First-principles data

ordered In₀.₂Ga₀.₈As (space group I4̄m2, tetragonal) / HSE / calculated direct gap Eg,dir: 1.073 eV [measured: In0.2Ga0.8As (alloy, F-43m): band gap = 1.13 eV (film, 300 K, direct, epitaxial single crystal on (100) GaAs, n = 1e17 to 1e18 cm-3, electroreflectance)]
CsKTeCl6 (space group F-43m), +4.5% biaxial strain in the (111) plane, other dimensions held / HSE / calculated direct gap Eg,dir: 3.723 eV
ZrSSe (space group P3m1, trigonal), [112̄0] axis strained uniaxially by -1.2% / GGA-PBE / calculated direct gap Eg,dir: 1.096 eV
BC₂N (space group Pmm2, orthorhombic) / GGA-PBEsol / calculated direct gap Eg,dir: 1.771 eV
ordered Sn₀.₅Si₀.₅O₂ (space group Cmmm, orthorhombic), +1.6% (100) biaxial strain, out-of-plane dimension fixed / GW (G0W0 from PBE) / calculated direct gap Eg,dir: 3.192 eV
willemite-II Si3N4 (space group I-43d) / GFN1-xTB (tight binding) / calculated direct gap Eg,dir: 5.104 eV [measured: Si3N4 (cubic spinel, Fd-3m): band gap = 4.8 eV (powder, soft X-ray absorption and emission spectroscopy)]
6H-silicon carbide (space group P6₃mc, hexagonal), +0.8% (0001) biaxial strain / GGA-PBEsol / calculated direct gap Eg,dir: 3.030 eV [measured: unstrained SiC (3C, F-43m): smallest direct gap = 6.0 eV (298 K)]
PtHfS₄ (space group P2/m, monoclinic), +2% [100] uniaxial strain, lateral dimensions fixed / PBE+D3(BJ) / calculated direct gap Eg,dir: 0.941 eV
Cs₂SnI₆ (cesium hexaiodostannate) (space group Fm3̄m, cubic), -0.5% (110) biaxial strain / r2SCAN+D3(BJ)-ATM / calculated direct gap Eg,dir: 0.335 eV
PbCdSe₂ (space group P4̄m2, tetragonal) / HSE06@PBE / calculated direct gap Eg,dir: 1.615 eV
Ti₂ZrPb₃O₉ (space group Cmmm, orthorhombic), at a pressure of 2.5 GPa / HSE / calculated direct gap Eg,dir: 3.308 eV
B1 gallium(III) nitride / HSE06+D3(BJ) / calculated direct gap Eg,dir: 3.623 eV [measured: GaN (P63mc): band gap = 3.44 eV (direct)]
GaSb (gallium antimonide), [001] axis strained uniaxially by -2.4% / GW (G0W0 from PBE) / calculated direct gap Eg,dir: 0.959 eV [measured: unstrained GaSb (F-43m): band gap = 0.67 eV (direct)]
rutile-type magnesium hydride / r²SCAN / calculated direct gap Eg,dir: 5.256 eV
InSc₂Y₃N₆ (space group Cm, monoclinic) / DFT-LDA / calculated direct gap Eg,dir: 0.898 eV
NaK₂Cl₃ (space group P3̄m1, trigonal), -1.5% (0001) biaxial strain / HSE06@PBE / calculated direct gap Eg,dir: 6.501 eV
In₂GeSiO₇ (space group Cm, monoclinic), +3% (001) biaxial strain / HSE06@PBE / calculated direct gap Eg,dir: 3.977 eV
Ge₃S₄Se₂, ultrathin sheet, lattice fixed to that of Sn₃S₄Se₂ / GGA-PBE / calculated direct gap Eg,dir: 0.525 eV
HfAl₂PbO₆ (space group P4/mmm, tetragonal) / GGA-PBE / calculated direct gap Eg,dir: 3.087 eV
Ba₃MgNb₂O₉ (barium magnesium niobate) (space group P3̄m1, trigonal), at a pressure of 10 GPa / HSE06@PBE / calculated direct gap Eg,dir: 4.936 eV
ordered In₀.₅Al₀.₅As₀.₅Sb₀.₅ (space group Pmm2, orthorhombic) / GGA-PBEsol / calculated direct gap Eg,dir: 0.233 eV
Mg2Cd4Se3Te3 (space group P3m1) / r²SCAN / calculated direct gap Eg,dir: 0.968 eV
ordered Ge₀.₂₅Si₀.₇₅O₂ (space group C2/m, monoclinic) / r²SCAN / calculated direct gap Eg,dir: 4.327 eV
BiK₃O₃ (space group P2₁3, cubic) / LAK / calculated direct gap Eg,dir: 3.721 eV